| Formula | Space group | Method | Result | observed |
|---|---|---|---|---|
| Ba2YCrO6 | Fm-3m | hybrid DFT (HSE06) | calculated smallest direct gap 1.85 eV | - |
| Rb₃EuF₇ | Cm, no. 8 | DFT (r2SCAN) | Eu local moment 5.47 μB | - |
| NiC₄N₆ | P4₂/mnm, no. 136 | DFT (r2SCAN) | magnetic moment per atom 0.2 μB per atom | - |
| Nb3Au | Pm-3n | DFT (r2SCAN) | interband ε_2 at 0.5 eV 122; interband ε_2 at 0.75 eV 101; interband ε_2 at 1 eV 59; interband ε_2 at 1.25 eV 43; interband ε_2 at 1.5 eV 44; interband ε_2 at 2 eV 31 | - |
| Ni3Zn2B | C2/m | DFT (r2SCAN) | elastic tensor component C44 83.4 GPa; elastic tensor component C55 77.8 GPa; elastic tensor component C66 75.2 GPa; elastic tensor component C15 6.6 GPa; elastic tensor component C25 -22.1 GPa; elastic tensor component C35 14.5 GPa | - |
| C₁₅H₁₇NO₃ | P2₁, no. 4 | r²SCAN+rVV10 | energy above the ground-state hull 178 meV/atom; atomisation energy per atom 4.89 eV/atom; D_calc 1.34 g/cm^3 | - |
| Ba₃SrMg₃ | Cmmm, no. 65 | DFT (r2SCAN) | volume per atom 46 Å³/atom | - |
| C6H14Cl2N2O2Zn | P-1 | r²SCAN+rVV10 | number of electrons in occupied 2p states per N atom 3.4; DOS-weighted average of E − E_VBM over occupied N 2p states -4.54 eV; number of electrons in occupied 1s states per H atom 0.6; DOS-weighted average of E − E_VBM over occupied H 1s states -4.27 eV; number of electrons in occupied 3d states per Zn atom 10; DOS-weighted average of E − E_VBM over occupied Zn 3d states -4.86 eV | - |
| AuTi₄N₃ | P6₃/mmc, no. 194 | DFT (r2SCAN) | PDOS(E_F) of gold 5d orbitals per eV per atom of Au 0.11; PDOS(E_F) of titanium 3d orbitals per eV per atom of Ti 0.55; PDOS(E_F) of nitrogen 2p orbitals per eV per atom of N 0.051 | - |
| Sr₂Pt₄SnBi₃ | P4̄m2, no. 115 | r²SCAN+rVV10 | PDOS(E_F) of strontium 4d orbitals per eV per atom of Sr 0.46; PDOS(E_F) of platinum 5d orbitals per eV per atom of Pt 0.40; PDOS(E_F) of tin 5s orbitals per eV per atom of Sn 0.15; PDOS(E_F) of tin 5p orbitals per eV per atom of Sn 0.49; PDOS(E_F) of bismuth 6s orbitals per eV per atom of Bi 0.080; PDOS(E_F) of bismuth 6p orbitals per eV per atom of Bi 0.52 | - |
| MgNiPt2O6 | Cmmm | r²SCAN with spin–orbit coupling | VB spin splitting 0.00 meV; k-linear spin-splitting coefficient of the valence band 0.00 eV Å; conduction-electron spin splitting 0.00 meV; conduction-band spin-splitting coefficient α 0.00 eV Å | - |
| Y3GaO | Cmcm | DFT (r2SCAN) | resistivity × MFP, worst axis 279 ×10⁻¹⁶ Ω m² | - |
| ZrRh6Ge3P | P-6m2 | DFT (r2SCAN) | number of electrons in occupied 4d states per Zr atom 2.8; mean energy of the filled zirconium 4d states measured from the Fermi level -2.74 eV; number of electrons in occupied 4d states per Rh atom 8.3; mean energy of the filled rhodium 4d states measured from the Fermi level -3.11 eV; number of electrons in occupied 4s states per Ge atom 1.3; mean energy of the filled germanium 4s states measured from the Fermi level -9.77 eV | - |
| Ba₂Mg₂GeSi | P6̄m2, no. 187 | r²SCAN shifted to the HSE06 gap | n_o(589 nm) 3.30; index of refraction along c at a wavelength of 589 nm 2.99 | - |
| La₃Pd₂CuIn₃ | P6̄2m, no. 189 | DFT (r2SCAN) | principal EFG component V_zz at the La site -6.92 ×10²¹ V/m²; asymmetry parameter η of the La EFG tensor 0.81; La quadrupolar coupling constant C_Q (absolute value) 34.5 MHz; highest-frequency La NQR line 6.87 MHz; principal EFG component V_zz at the Pd site 15.3 ×10²¹ V/m²; asymmetry parameter η of the Pd EFG tensor 0.00 | - |
| BaZn₂Ga | Amm2, no. 38 | DFT (r2SCAN) | real dielectric function ε_1(633 nm) -0.21; imaginary permittivity ε″ at 633 nm 19 | - |
| CoCrO₄ | I4₁md, no. 109 | r²SCAN+U | interband ε_2 at 0.5 eV 23; interband ε_2 at 0.75 eV 21; interband ε_2 at 1 eV 18; interband ε_2 at 1.25 eV 9.9; interband ε_2 at 1.5 eV 6.8; interband ε_2 at 2 eV 3.1 | - |
| Ba₂SrAg₆ | P6/mmm, no. 191 | DFT (r2SCAN) | free-carrier plasma frequency 4.01 eV; √⟨v_F²⟩ 7.25 ×10⁵ m/s; resistivity–mean free path product (ρλ) 23.2 ×10⁻¹⁶ Ω m²; plasma frequency along the direction where it is lowest 3.11 eV; maximum plasma frequency 4.39 eV; resistivity–mean free path product along the best axis 20.2 ×10⁻¹⁶ Ω m² | - |
| TiW₃(PO₄)₆ | P1, no. 1 | r²SCAN+U | electron effective mass m* 7.10 m_e | - |
| Mg₄RhAu₃ | P4/mmm, no. 123 | DFT (r2SCAN) | interband ε_2 at 3 eV 5.7; interband ε_2 at 5 eV 2.6 | - |
| Na₃LaP₂ | P3̄m1, no. 164 | hybrid DFT (HSE06) | calculated smallest direct gap 2.18 eV; calculated E_g^SOC 1.61 eV | - |
| PdAu₂F₈ | C2/m, no. 12 | r²SCAN+rVV10 shifted to the HSE06 gap | energy at which direct absorption first reaches 10 per micrometre 1.56 eV; photovoltaic efficiency limit of a 0.5 μm film from direct optical transitions 27.9 % | - |
| Mn₂VAl | P4/mmm, no. 123 | DFT (r2SCAN) | L* 76; colour parameter a* 1; CIELAB b* -2; CIELAB chroma 2 | - |
| sarcopside-type Ni₃(PO₄)₂ | - | hybrid DFT (HSE06) | calculated smallest direct gap 5.31 eV | band gap 4.74 eV (powder, diffuse reflectance) |
| α-PbO2-type CaCl₂ | - | r²SCAN+rVV10 shifted to the HSE06 gap | long-wavelength limit of the optical refractive index n_∞ 1.67; ion-clamped dielectric constant 2.79; n(589 nm) 1.69; long-wavelength Δn 0.013; birefringence at a wavelength of 589 nm 0.014; Abbe number 48 | CaCl2 (hydrophilite, Pnnm): refractive index 1.605 (at 589 nm) |
| C₆H₁₀CuLi₂O₁₁ | P1̄, no. 2 | r²SCAN+rVV10 shifted to the HSE06 gap | long-wavelength limit of the optical refractive index n_∞ 1.55; ion-clamped dielectric constant 2.40; n(589 nm) 1.56; long-wavelength Δn 0.199; birefringence at a wavelength of 589 nm 0.210; Abbe number 61 | - |
| Sn₂AsS | R3̄m, no. 166 | DFT (r2SCAN) | PDOS(E_F) of tin 5s orbitals per eV per atom of Sn 0.24; PDOS(E_F) of tin 5p orbitals per eV per atom of Sn 0.23; PDOS(E_F) of arsenic 4s orbitals per eV per atom of As 0.020; PDOS(E_F) of arsenic 4p orbitals per eV per atom of As 0.50; PDOS(E_F) of sulfur 3p orbitals per eV per atom of S 0.43 | - |
| C₁₂H₁₇OP | P2₁, no. 4 | r²SCAN+rVV10 | principal EFG component V_zz at the P site 1.88 ×10²¹ V/m²; asymmetry parameter η of the P EFG tensor 0.90; principal EFG component V_zz at the O site 8.15 ×10²¹ V/m²; asymmetry parameter η of the O EFG tensor 0.10; O quadrupolar coupling constant C_Q (absolute value) 5.04 MHz; highest-frequency O NQR line 1.51 MHz | - |
| AuSnSbTe₃ | P2₁/m, no. 11 | r²SCAN+rVV10 | volume per atom 30 Å³/atom | - |
| Ca₈Fe₅W₃O₂₄ | P1̄, no. 2 | r²SCAN+U | elastic tensor component C45 -7.5 GPa; elastic tensor component C46 2.5 GPa; elastic tensor component C56 2.2 GPa | - |
| C9H20LiN3O2S | P-1 | r²SCAN+rVV10 | density-of-states mass of conduction electrons 13 m_e; conduction-band effective DOS at 300 K 1.2e+21 cm^-3; energy offset of the second conduction band from the first 0.00 eV; hole effective mass 14 m_e; hole density-of-states effective mass 8.1 m_e; effective valence band density of states (300 K) 5.7e+20 cm^-3 | - |
| Hg(AsF6)Cl | C2 | r²SCAN shifted to the HSE06 gap | long-wavelength limit of the optical refractive index n_∞ 1.65; ion-clamped dielectric constant 2.71; n(589 nm) 1.68; long-wavelength Δn 0.296; birefringence at a wavelength of 589 nm 0.352; Abbe number 23 | - |